According to DFT-r2SCAN, Cu3VO4 (space group I-42m) has a volumetric mass density of 5.53 g cm⁻³.

According to DFT-HSE06, Ge2SeS (space group R3m) has a calculated energy band gap of 0.69 eV. In experiments on Ge2SeS (alloy, Pnma), the band gap is 1.38 eV (polarised absorption and photoreflectance).